{"formula": "Ba-Zn-Pb compound BaZnPb2", "sg": "I4/mmm", "case": "ε_[110] = +1%, uniaxial", "xc": "DFT (r2SCAN)", "calculated E_gap [eV]": 0.0}
{"formula": "gadolinium cobalt germanide GdCo2Ge2", "sg": "I4/mmm", "xc": "DFT (r2SCAN)", "calculated E_gap [eV]": 0.0}
{"formula": "Al4S4SeTe", "sg": "C2/m", "xc": "hybrid DFT (HSE06)", "calculated E_gap [eV]": 1.3}
{"formula": "Ga2Al2PSb3", "sg": "P1", "xc": "hybrid DFT (HSE06)", "calculated E_gap [eV]": 1.5}
{"formula": "lithium uranium oxide Li4UO5", "sg": "I4/m", "xc": "hybrid DFT (HSE06)", "calculated E_gap [eV]": 4.1}
{"formula": "Ti-Ni-Cu compound TiNi5Cu2", "sg": "I4/mmm", "case": "under biaxial strain of -0.8% in the (001) plane", "xc": "HSE12", "calculated E_gap [eV]": 0.0}
{"formula": "Co-Pt compound CoPt3", "sg": "Pm-3m", "case": "ε_[110] = +1.5%, uniaxial", "xc": "DFT (r2SCAN)", "calculated E_gap [eV]": 0.0}
{"formula": "ilmenite LiNbO3", "case": "ε_[1-100] = +1.5%, uniaxial", "expt.": "unstrained LiNbO3 (R3c): band gap 4.0 eV (approximate)", "xc": "hybrid DFT (HSE06)", "calculated E_gap [eV]": 5.6}
{"formula": "ZrTa6Nb2", "sg": "P-3m1", "xc": "hybrid DFT (HSE06)", "calculated E_gap [eV]": 0.0}
{"formula": "molybdenum nickel gallium sulfide Mo4NiGaS8", "sg": "F-43m", "case": "same cell size and shape as Cr4NiGaS8", "xc": "DFT (PBEsol)", "calculated E_gap [eV]": 0.0}
{"formula": "In2Ga2ZnCuO8", "sg": "Pm", "case": "-2% uniaxial strain along [010]", "xc": "hybrid DFT (HSE06)", "calculated E_gap [eV]": 1.9}
{"formula": "Sc-Nb-Mn-Fe compound ScNbMnFe", "sg": "P4_2/mmc", "case": "under biaxial strain of +3% in the (001) plane", "xc": "DFT (PBEsol)", "calculated E_gap [eV]": 0.0}
{"formula": "La8P3NS3", "sg": "R-3m", "xc": "MS-PBEl", "calculated E_gap [eV]": 0.0}
{"formula": "Cd5SeTe4", "sg": "I-4", "case": "+2.25% shear, axes [110] and [001]", "expt.": "unstrained Cd5SeTe4 (alloy, F-43m): band gap 1.43 eV (photoluminescence)", "xc": "PBE0@PBE", "calculated E_gap [eV]": 1.9}
{"formula": "lead manganese fluoride PbMn2F6", "sg": "P-31m", "case": "ferromagnetic order", "xc": "optB88-vdW", "calculated E_gap [eV]": 2.0}
{"formula": "KTiF2Cl2", "sg": "P4/mmm", "xc": "DFT-LDA", "calculated E_gap [eV]": 0.0}
{"formula": "L12 TiPd3", "sg": "Pm-3m", "xc": "hybrid DFT (HSE06)", "calculated E_gap [eV]": 0.0}
{"formula": "B2 PuS", "expt.": "PuS (Fm-3m): band gap 0.24 eV", "xc": "HSEsol", "calculated E_gap [eV]": 0.0}
{"formula": "vanadium silicide V5Si", "sg": "Cmmm", "case": "under biaxial strain of +1% in the (001) plane", "xc": "DFT (r2SCAN)", "calculated E_gap [eV]": 0.0}
{"formula": "C12H18P2O5", "sg": "P1", "case": "at 1.5 GPa", "xc": "r²SCAN+D3(BJ)", "calculated E_gap [eV]": 1.4}
{"formula": "Ba2Ru4As3P", "sg": "Amm2", "xc": "hybrid DFT (HSE06)", "calculated E_gap [eV]": 0.0}
{"formula": "beryllium mercury selenide Be3HgSe4", "sg": "P-43m", "xc": "hybrid DFT (HSE06)", "calculated E_gap [eV]": 2.6}
{"formula": "CuGaSi2O6", "sg": "R3", "case": "under biaxial strain of +2% in the (0001) plane, other dimensions fixed", "xc": "DFT-LDA", "calculated E_gap [eV]": 0.3}
{"formula": "chalcostibite CuSbS2", "sg": "Pnma", "case": "at 1.5 GPa", "expt.": "CuSbS2 (Pnma) at ambient pressure: band gap 1.5 eV (approximate)", "xc": "GLLB-SC", "calculated E_gap [eV]": 2.0}